DFT results

tetragonal yttrium oxide fluoride [P4/nmm, no. 129]
functional: optB86b-vdW
V/N: 13.4 Å³ per atom
observed: YOF (R-3m): volume 13.10 Å³/atom (diffraction)

CuYGe [P6₃/mmc, no. 194]
functional: DFT (r2SCAN)
V/N: 19.1 Å³ per atom